Ti$_{3}$Cu$_{4}$ in I4/mmm, +2.4% biaxial strain in the (001) plane / EAM (force field) / V/N: 14.6 Å^3/atom [observed: unstrained Ti3Cu4 (I4/mmm): volume 13.86 Å³/atom (diffraction)]